DFT results

- Cu2ZnSnS2Se2 (C2): DFT-r2SCAN formation energy -0.5 eV/atom
- KSrCO3F (P-6m2), -1% biaxial strain in the (0001) plane: DFT-PBEsol lowest optical phonon at the zone centre (negative if imaginary) 70.64 cm⁻¹, mean electronic relative permittivity 2.387, long-wavelength refractive index (mean over directions) 1.545, birefringence (extraordinary less ordinary index) -0.123; vs measured: unstrained KSrCO3F (P-6m2): size of the birefringence = 0.1049 (at 1064 nm, refractive indices measured at five wavelengths)
- Be2Zn3Se5 (R3m): DFT-r2SCAN volume 21 Å³/atom
- Rb2PuCl6 (P-3m1): PBEsol+SOC largest spin moment on one atom 3.829 μB, largest orbital moment on one atom, in size 3.132 μB
- Cr8N (P4_2/mnm): HISS density of states within about 0.4 eV of the Fermi level 0.483 states/eV per atom
- LiGaMn2O6 (R3), spins ferromagnetic: LDA+U net magnetic moment 0.6 μB/atom
- ordered MoSSe0.5Te0.5, ultrathin sheet, +2.4% biaxial strain in its plane: MGGAC share of 589 nm light that the free film absorbs 7.176 %, share of 193 nm light that the free film absorbs 12.75 %
- Ca2Sr2SiGe (P-4m2): AK13 mean electronic relative permittivity 7.957, long-wavelength refractive index (mean over directions) 2.821
- BaTeCl (C2/m): sX-LDA computed band gap 1.9 eV
- Sr3Zn4Si2 (C2/m), +1.5% biaxial strain in the (001) plane: DFT-r2SCAN lattice constant a 11.88 Å, lattice constant b 4.378 Å, lattice constant c 8.709 Å, density 4.332 g/cm³, mean distance to the nearest neighbour 2.753 Å, shortest distance from Sr to its first shell of neighbours 3.271 Å
- Ba2HgAs2 (Cmc2_1): WC (remark: doubtful: it includes the strain energy of another functional's geometry) formation energy -0.9 eV/atom
- ordered Hg0.8Zn0.2Se0.2Te0.8 (I-4m2), +2% biaxial strain in the (001) plane: DFT-PBEsol energy relative to the unstrained cell 3.285 meV/atom, mean in-plane stress, positive in tension 0.813 GPa
- TaNbPd6 (P21/m), at 2 GPa: DFT-PBEsol density of states within about 0.4 eV of the Fermi level 0.549 states/eV per atom
- Co4Fe2PtNi3 (P4mm): MACE-MPA-0 (machine-learned potential) (remark: doubtful: it relaxed to a cell whose proportions differ from the given one's by over 8%; without LO-TO splitting) highest zone-center phonon frequency 234 cm-1
- Cs2HfClBr5 (I4mm): DFT-r2SCAN volume 36 Å³/atom
- CsHS (P2_1/m): DFT-HSE06 (remark: doubtful) hole mass (harmonic mean over directions) 1.315 m_e
- Mg4TiAg5 (P4/mmm): DFT-r2SCAN net magnetic moment 0.1 μB/atom
- CoNiAs (P4/nmm): DFT (LDA) (remark: doubtful: it includes the strain energy of another functional's geometry) formation energy -0.3 eV/atom
- Pb3O4 (Pbam), +1% biaxial strain in the (001) plane, other dimensions held: r2SCAN+rVV10 computed smallest direct gap 1.925 eV
- CdZn5STe3Se2 (Pm): GLLB-SC hole mass (harmonic mean over directions) 0.274 m_e
- ordered W0.5Mo2.5Al (P-4m2): DFT-HSE06 volume 15 Å³/atom
- Sn3Mg2Se2Te3 (Immm), +0.75% biaxial strain in the (001) plane: DFT-r2SCAN volume 28 Å³/atom
- AlSCl (R3m), +1.6% uniaxial strain along [11-20]: DD-r2SCANH computed band gap 6.0 eV
- Fe6Mn5Ni (Immm): MACE-MPA-0 (machine-learned potential) formation energy 0.0 eV/atom